DFT results

compound	symmetry	system	observed	method	remark	result
yttrium lutetium lanthanum oxide YLuLa₆O₂	No. 123	1 + 1 superlattice	-	r2SCAN	-	E_f -1.23 eV/atom
TaRh intermetallic	No. 51	-	-	vdW-DF3-opt2	-	density of states within about 0.4 eV of the Fermi energy 0.926 states/eV per atom
lanthanum yttrium iridium arsenide LaYIr₂As₂	No. 44	1 + 1 superlattice	-	r2SCAN	-	density of states within about 0.4 eV of the Fermi energy 0.528 states/eV per atom
PbAt₂	-	2D sheet, two layers, parallel, At over Pb	-	r2SCAN+rVV10	-	interlayer binding energy of the bilayer 0.192 J/m^2
NaLiTiCrSe₄	No. 10	1 + 1 superlattice	-	LAK	-	net magnetic moment μ 0.50 μB per atom
nickel antimonide Ni₃Sb	No. 221	-	-	vdW-DF3-opt1	-	density of states within about 0.4 eV of the Fermi energy 0.772 states/eV per atom
ordered Cd₀.₅Hg₀.₅As₂	No. 22	-	-	r2SCAN	-	cell volume per atom 25.7 Å^3/atom
ZnGeP₂	No. 160	-	-	PBEsol	-	density of states within about 0.4 eV of the Fermi energy 0.145 states/eV per atom
silver gallium sulfide AgGaS₂	No. 115	-	AgGaS2 (I-42d): Poisson's ratio 0.37, Debye temperature 255 K (T -> 0 K)	r2SCAN	-	elastic tensor component C44 26.06 GPa; Poisson's ratio (Hill) 0.355; polycrystalline P-wave velocity 4.592 km/s; speed of sound (shear waves, polycrystal) 2.179 km/s; Debye temperature from elastic constants 262.7 K
PtMn₂Ni₂ intermetallic	No. 85	2 + 2 superlattice	-	PBEsol	-	cell volume per atom 11.3 Å^3/atom
HgGeSb₂	No. 122	-	-	TPSS	-	theoretical bandgap 0.00 eV
ordered Hf₁.₅Zr₁.₅N	No. 155	1 + 1 superlattice	-	SCAN+rVV10	-	density of states within about 0.4 eV of the Fermi energy 0.688 states/eV per atom
strontium vanadium oxide Sr₂VO₃	No. 164	-	-	r2SCAN+D3(BJ)	not the ground state	net magnetic moment μ 0.50 μB per atom
indium bismuth vanadium oxide InBiV₂O₈	No. 13	2 + 2 superlattice	-	HSE06	-	median energy of optical excitations 7.288 eV
Hf₂CuPd intermetallic	No. 25	3 + 3 superlattice	-	PBEsol	-	cell volume per atom 17.0 Å^3/atom
K₄Sn₂Ge₂As₂SbP	No. 8	1 + 1 superlattice	-	PBEsol	-	E_f -0.30 eV/atom
LaCN₂Cl	No. 11	-	-	SevenNet-0 (machine-learned potential)	-	E_f -1.34 eV/atom
MgCdGe₂P₄	No. 160	2 + 2 superlattice	-	r2SCAN	-	E_f -0.12 eV/atom
zirconium tantalum bismuth antimonide Zr₄Ta₂BiSb	No. 123	1 + 1 superlattice	-	r2SCAN	-	density of states within about 0.4 eV of the Fermi energy 0.623 states/eV per atom
Rh₂PtTi₂Al₂ intermetallic	No. 11	2 + 2 superlattice	-	HSE06	-	E_f -1.01 eV/atom
Y2Co3RuSi2Ge2	Pm	2 + 2 superlattice	-	PET-OMat-S (machine-learned potential)	-	G_VRH 70.69 GPa; VRH-averaged elastic modulus E 180.2 GPa; Poisson's ratio (Hill) 0.275; polycrystalline P-wave velocity 5.748 km/s; speed of sound (shear waves, polycrystal) 3.204 km/s; Debye temperature from elastic constants 422.9 K
ordered Ba₀.₅Sr₀.₅Pb₂	No. 10	1 + 1 superlattice	-	PET-OMAD-S (machine-learned potential)	doubtful: it relaxed to a cell whose proportions differ from the given one's by over 8%	E_f -0.43 eV/atom
WV₂Re₂Al intermetallic	No. 6	2 + 2 superlattice	-	LDA	-	density of states within about 0.4 eV of the Fermi energy 0.630 states/eV per atom
CdSiN₂	No. 122	-	-	PBEsol	-	cell volume per atom 11.8 Å^3/atom
KInO2	P63/mmc	-	-	PBEsol	doubtful	orientationally averaged effective hole mass (harmonic average) 1.694 m0
B2 Mo₀.₅W₀.₅	No. 221	1 + 1 superlattice	-	optB88-vdW	-	cell volume per atom 15.9 Å^3/atom
V₂Ni₃Pd₃ intermetallic	No. 47	1 + 1 superlattice	-	PBEsol	-	net magnetic moment μ 0.03 μB per atom
tetragonal scheelite BiVO₄	No. 88	-	a = 5.147, c = 11.722 Å (tetragonal scheelite type); BiVO4 (pucherite, Pbcn): density 6.57 g/cm³	r2SCAN	-	cell parameter a 5.130 Å; unit-cell parameter c 11.62 Å; crystallographic density D_x 7.036 g cm⁻³; mean distance to the closest neighbouring atom 1.846 Å; average distance from Bi to its 8 nearest neighbors 2.453 Å
chalcopyrite AgInS₂	-	-	-	HLE17	-	electron band mass 0.22 m0
NpAl₂ intermetallic	No. 191	-	NpAl2 (Fd-3m): ordered moment 1.5 μB (polycrystal, for Np, neutron diffraction)	r2SCAN-L	-	density of states within about 0.4 eV of the Fermi energy 1.146 states/eV per atom; spin polarization near the Fermi level 29.27 %; highest spin moment of any atom 3.656 μ_B
Co₄NiAg intermetallic	No. 38	-	-	rMS-RPBEl	doubtful: it includes the strain energy of another functional's geometry	E_f 0.17 eV/atom
YCu3AsP	P-3m1	2 + 2 superlattice	-	LDA	-	density of states within about 0.4 eV of the Fermi energy 0.125 states/eV per atom